{"compound": "AlAs3GaIn4N3", "space_group": "Cm", "method": "DFT (r2SCAN)", "V/N [A^3/atom]": 19.5}
{"compound": "delafossite AgO2Sc", "space_group": "R-3m", "method": "r2SCAN+D3(BJ)", "V/N [A^3/atom]": 13.6}
{"compound": "Mo-Ir-Co compound MoIr2Co", "space_group": "I4/mmm", "method": "DFT (PBEsol)", "V/N [A^3/atom]": 13.4}
{"compound": "tin cadmium selenide Sn5CdSe6", "space_group": "C2/m", "method": "DFT (PBEsol)", "V/N [A^3/atom]": 25.6}
{"compound": "V-Mo-Ru compound V3Mo2Ru", "space_group": "P4/mmm", "method": "r2SCAN+SOC", "V/N [A^3/atom]": 14.0}
{"compound": "Au3Cu7", "space_group": "C2/m", "method": "DFT (r2SCAN)", "V/N [A^3/atom]": 13.4}
{"compound": "zinc cadmium mercury telluride ZnCdHg6Te8", "space_group": "Pm", "method": "PET-MAD-S 1.6 (machine-learned potential)", "V/N [A^3/atom]": 34.5}
{"compound": "3R-CuInO2", "method": "hybrid DFT (HSE06)", "V/N [A^3/atom]": 13.7, "experimental value": "volume 13.60 Å³/atom (diffraction)"}
{"compound": "In3AlSb4", "space_group": "Fmm2", "method": "PBEsol+D3", "V/N [A^3/atom]": 33.0}
{"compound": "perovskite CuF3Rb", "space_group": "I4/mcm", "method": "SevenNet-l3i5 (machine-learned potential)", "V/N [A^3/atom]": 15.1}
{"compound": "LuZrCoNiAl", "space_group": "Pmm2", "method": "DFT (PBEsol)", "V/N [A^3/atom]": 16.3}
{"compound": "Sr4Mg3Zn2", "space_group": "C2/m", "method": "r2SCAN+rVV10", "V/N [A^3/atom]": 32.8}
{"compound": "Cd4STe4Zn", "space_group": "Imm2", "method": "Stillinger-Weber (force field)", "V/N [A^3/atom]": 30.9}
{"compound": "AlIn4GaP4As2", "space_group": "Cm", "method": "GFN1-xTB (tight binding)", "V/N [A^3/atom]": 24.8}
{"compound": "BiK4S4Sb3Se4", "space_group": "Cm", "method": "PET-MAD-S 1.6 (machine-learned potential)", "V/N [A^3/atom]": 29.4}
{"compound": "Y-Cu-Ga compound YCu3Ga2", "space_group": "P63/mmc", "method": "PET-OMAD-S (machine-learned potential)", "V/N [A^3/atom]": 15.6}
{"compound": "As3B2Ga2Sb", "space_group": "P1", "method": "DFT (PBEsol)", "V/N [A^3/atom]": 18.9}
{"compound": "SeTeZn2", "space_group": "P4mm", "method": "rVV10", "V/N [A^3/atom]": 25.5}
{"compound": "strontium lead oxide Sr7PbO8", "space_group": "Fm-3m", "method": "rev-vdW-DF2", "V/N [A^3/atom]": 17.3}
{"compound": "beryllium zinc selenide BeZn3Se4", "space_group": "R3m", "method": "PET-OMat-S (machine-learned potential)", "V/N [A^3/atom]": 22.1}
{"compound": "nickel arsenide Ni2As", "space_group": "Fm-3m", "method": "SOGGA", "V/N [A^3/atom]": 13.0}
{"compound": "Mg2NiS4", "space_group": "Imma", "method": "DFT (r2SCAN)", "V/N [A^3/atom]": 18.9}
{"compound": "Ta-Cu-Au-Zn compound Ta3CuAu2Zn6", "space_group": "Cmmm", "method": "BEEF-vdW", "V/N [A^3/atom]": 16.0}
{"compound": "Al3InCu2", "space_group": "Fmm2", "method": "DFT (r2SCAN)", "V/N [A^3/atom]": 15.7}